Calculated properties

WC run on SmRh3B (space group Pm-3m) finished: DOS within ~0.2 eV of EF = 2.094 states/eV per atom, spin polarization P close to the Fermi level = 68.54 %, largest local magnetic moment (spin contribution) = 5.250 μB
GGA-PBEsol run on Bi2WO6 (space group Aea2) finished: cell volume per atom = 13.8 Å³/atom [measured: Bi2WO6 (Pca21): volume = 13.55 Å³/atom (diffraction)]
PET-OMat-S (machine-learned potential) run on RhIrMoTa (space group Pmmm, orthorhombic) (remark: without LO-TO splitting) finished: ω_max(Γ) = 210 cm^-1
HSE run on Sn₅InAg (space group P4/mmm, tetragonal) finished: DOS within ~0.2 eV of EF = 0.396 states/eV per atom
DD-RSH-CAM run on Sn₂Cs₄Cl₄IBr₃ (space group Amm2, orthorhombic) (remark: doubtful) finished: RI at 193 nm = 1.858, 193 nm extinction coefficient = 0.676
r²SCAN run on niobium carbide (space group P-6m2, hexagonal) finished: cell volume per atom = 11.6 Å³/atom [measured: NbC (Fm-3m): volume = 11.16 Å³/atom (diffraction)]
GGA-PBEsol run on BiMnKCl₆ (space group P312, trigonal) finished: bulk modulus B0 = 16 GPa
GGA-PBEsol run on Li₂MgSiS₂Se₂ (space group C2, monoclinic) finished: aggregate shear-wave velocity VS = 2.421 km/s, Debye temperature (elastic) = 291.3 K
vdW-DF2 run on P₂Te₃ (space group C2/m, monoclinic) (remark: doubtful: so small a gap may close between the k-points) finished: calculated electronic band gap = 0.04 eV
vdW-DF3-opt1 run on In₂PdIrMg₄ (space group P-6m2, hexagonal) finished: DOS within ~0.2 eV of EF = 0.500 states/eV per atom
GGA-PBEsol run on V₂Nb₂Ti₃N₇ (space group R3m, rhombohedral) finished: DOS within ~0.4 eV of EF = 0.568 states/eV per atom
GGA-PBEsol run on Sn₂HfS₆, 2D form, biaxial in-plane strain ε = +1.2% finished: conduction band minimum below the vacuum level = 5.70 eV